Computed values

Formula	Symmetry	Case	Method	Remark	Result	experiment
Hf9MnO20	C2/m	-	r²SCAN	-	largest single-site spin moment (m_max) 2.950 μB	-
CdCoF4	Cmmm, No. 65	spins alternating (010) planes	GGA-PBEsol	-	largest single-site spin moment (m_max) 2.533 μB; total energy with respect to the ferromagnetically initialised solution -3.89 meV per Co atom	-
nickel gallate (NiGa2O4)	Imma, No. 74	-	r²SCAN	-	largest single-site spin moment (m_max) 1.660 μB	-
Fe2Co4InGe	R-3m, No. 166	-	GGA-PBEsol	-	largest single-site spin moment (m_max) 2.859 μB	-
Bi2VO5	Cmc21	-	PBE+U	-	largest single-site spin moment (m_max) 0.940 μB	-
NiFe2MoO6	R3, No. 146	-	r²SCAN	-	largest single-site spin moment (m_max) 3.800 μB	-
Mg4MnN4	P-43m, No. 215	-	r²SCAN	doubtful	largest single-site spin moment (m_max) 3.288 μB	-
potassium cobalt trifluoride (KCoF3)	P4/mmm, No. 123	-	GGA-PBE	-	largest single-site spin moment (m_max) 2.550 μB	ordered moment = 3.33 μB (powder, for Co, neutron diffraction)
ReO3-type iron trifluoride	Pm-3m, No. 221	-	DFT-LDA	-	largest single-site spin moment (m_max) 4.072 μB	FeF3 (pyrochlore, Fd-3m): ordered moment = 3.32 μB (for Fe, neutron diffraction)
YCo4C4	P42/nmc, No. 137	-	GGA-PBE	-	largest single-site spin moment (m_max) 0.000 μB	-
nickel thiophosphate (NiPS3)	C2/m, No. 12	-0.5% uniaxial strain along [100]	DFT-LDA	-	largest single-site spin moment (m_max) 0.886 μB	unstrained NiPS3 (monoclinic layered honeycomb, C2/m): ordered moment = 1.05 μB (for Ni, quoted from earlier experiment)
NaRuO2	R-3m, No. 166	-	GGA-PBE	-	largest single-site spin moment (m_max) 0.847 μB	-
K10EuSn12	I-43m, No. 217	-	PBE+U	-	largest single-site spin moment (m_max) 6.730 μB	-
CsMgCrF6	Imma, No. 74	-	r²SCAN	-	largest single-site spin moment (m_max) 2.870 μB	-
Mg4OsN4	P-43m, No. 215	-	GGA-PBEsol	doubtful	largest single-site spin moment (m_max) 0.966 μB	-
BaMnSb2	I4/mmm	+1.5% uniaxial strain along [110], other dimensions held	AM05	-	largest single-site spin moment (m_max) 4.101 μB	BaMnSb2 (I4/mmm): ordered moment = 3.95 μB (for Mn, at 4 K, by neutron diffraction, on a single crystal)
Mn2GaSn2	Cmce	-	GGA-PBE	-	largest single-site spin moment (m_max) 2.620 μB	-
HfVO4	P-4m2, No. 115	-	HSE	-	largest single-site spin moment (m_max) 1.022 μB	-
Ba2Co3AgO6	Fmmm	-	PBE+U	-	largest single-site spin moment (m_max) 2.580 μB	-
layered LiCrO2	R-3m	-	r²SCAN	not the ground state	largest single-site spin moment (m_max) 2.871 μB	ordered moment = 2.68 μB (for Cr, neutron diffraction)
ZnMnNiO4	Imma, No. 74	-	GGA-PBE	doubtful	largest single-site spin moment (m_max) 2.343 μB	-
lead nickel tungstate (Pb2NiWO6)	Fm-3m, No. 225	-	LAK	-	largest single-site spin moment (m_max) 1.728 μB	-
SbVF8	C2/m	-	GGA-PBE	-	largest single-site spin moment (m_max) 1.076 μB	-
Mn2ZrTiO6	R3, No. 146	-0.75% biaxial strain in the (0001) plane	revPBE	-	largest single-site spin moment (m_max) 4.194 μB	-